Calculated properties

Calculations on the (11-20) surface of Ca2SnTe3 (P-3m1) (13.4 Å film) with r2SCAN+SOC yield an ionization potential of 4.37 eV.

Calculations on neutral antisite cobalt on the strontium sublattice in melilite Sr2CoGe2O7 (48-atom simulation cell) with r²SCAN yield a calculated gap between filled and empty levels of 0.320 eV.

Calculations on TaCo3 (P63/mmc) with HSE03 yield a calculated band gap of 0.00 eV.

With GGA-PBEsol, we obtain for zinc at the copper position in Ti2FeIr2CuAl2 (P-4m2, No. 115) (sublattice concentration 1/4) a density of states within about 0.4 eV of the Fermi level of 0.557 states/eV per atom.

Calculations on Ni8CrIn7 (Fd-3m, No. 227) (far configuration) with r²SCAN yield a density of states within about 0.4 eV of the Fermi level of 0.517 states/eV per atom, a spin polarisation near the Fermi level of -4.43 %, a net spin moment of the cell of 9.088 μB and a largest spin moment on one atom of 3.608 μB.

Calculations on antimony at the selenium position (site 5 of 5) in ordered GaTe0.375Se0.625 (P3m1, No. 156) (6.67% Sb doping) with rev-vdW-DF2 (remark: doubtful) yield a net spin moment of the cell of 0.108 μB and a largest spin moment on one atom of 0.020 μB.

With HSE, we obtain for the Ta5VMo4(110) surface (P4/mmm, No. 123) (d_slab = 9.0 Å) a density of states within about 0.2 eV of the Fermi level of 0.661 states/eV per atom.

With TASK, we obtain for rutile-type SiO2 a calculated band gap of 7.95 eV. As measured, it has an optical gap of 8.75 eV (single crystal, 290 K, optical absorption threshold).

With r²SCAN, we obtain for Zr4ZnGa (P4/mcc, No. 124) a lattice constant a of 6.823 Å and a lattice constant c of 5.213 Å.

With r²SCAN, we obtain for Cr2C (R-3m, No. 166) a lattice constant a of 2.775 Å and a lattice constant c of 13.02 Å.

With DFT-LDA, we obtain for a two-dimensional structure of TeSe2 (C2/m, No. 12) (3L) an ionization potential of 5.07 eV.

With r²SCAN, we obtain for SrPb2TeSe2 (Imm2) an energy of mixing from SrPb2Te3 and SrPb2Se3 in the Immm structure of 16.17 meV/atom.

Calculations on mercury at the aluminum position (next to 3 Al and 8 Cu) in eta2-AlCu (10% Hg doping) with r²SCAN yield a lattice constant a of 12.09 Å, a lattice constant b of 4.127 Å, a lattice constant c of 6.872 Å, a mean distance from the doped site to its 11 nearest neighbours of 2.757 Å and a change in volume per atom of 2.501 %.

Calculations on LiAg5I6 (P31m, No. 157) with GGA-PBEsol yield a mean electronic relative permittivity of 4.958 and a long-wavelength refractive index (mean over directions) of 2.227.

Calculations on a neutral magnesium monovacancy in Rb2MgCl2Br2 (I4/mmm, No. 139) (pure-element reservoirs, 35-atom supercell) with SCAN+rVV10 (remark: doubtful: it includes the strain energy of another functional's geometry) yield a defect formation energy of 7.70 eV.

Calculations on neutral antisite molybdenum on the niobium sublattice in NbMo6 (R-3, No. 148) (35-atom simulation cell) with r2SCAN+D3(BJ)-ATM yield a density of states within about 0.4 eV of the Fermi level of 0.535 states/eV per atom.

With HSE, we obtain for tin at the indium position in ordered Sc0.6In0.2Ga0.2N (R3m, No. 160) (sublattice concentration 1/4) a calculated widest gap near the Fermi level of 1.542 eV and a calculated gap between filled and empty levels of 0.000 eV.

Calculations on the BaZnSe2(101) surface (P42/m, No. 84) (d_slab = 12.8 Å) with HSE03+SOC yield an ionization potential of 5.78 eV.

Calculations on a neutral gallium monovacancy (site 4 of 4) in AuGa5Te8 (C2, No. 5) (56-atom simulation cell) with HSE yield a calculated widest gap near the Fermi level of 0.439 eV and a calculated gap between filled and empty levels of 0.000 eV.

With optB88-vdW, we obtain for the CaCuAl(100) surface (I4/mmm, No. 139) (d_slab = 6.5 Å) (remark: doubtful: it includes the strain energy of another functional's geometry) a surface energy of 0.96 J/m².

Calculations on neutral oxygen at an interstitial site in Sc3TaPt12 (P4/mmm, No. 123) (32-atom simulation cell) with r²SCAN yield a density of states within about 0.4 eV of the Fermi level of 0.473 states/eV per atom.

With GGA-PBEsol, we obtain for Rb3TaS2Se2 (Fmm2, No. 42) a hole mass (harmonic mean over directions) of 1.279 m_e, a shear modulus (Hill average) of 6.43 GPa, a Young's modulus (Hill average) of 17.09 GPa, a Poisson's ratio (Hill average) of 0.329, a longitudinal speed of sound in a polycrystal of 2.481 km/s and a transverse speed of sound in a polycrystal of 1.253 km/s.

With mBEEF, we obtain for gallium at the tin position in ordered Mg2Si0.25Sn0.75 (Pm-3m, No. 221) (sublattice concentration 1/6) (remark: doubtful: it includes the strain energy of another functional's geometry) a substitution energy of 0.47 eV.

Calculations on a neutral Eu-on-Zn antisite (5-fold site) in EuZn2Sn2 (P4/nmm) (30-atom cell) with GGA-PBEsol yield a mean outward shift of the defect site's first shell of neighbours of 0.269 Å and a largest shift of a host atom of 0.533 Å.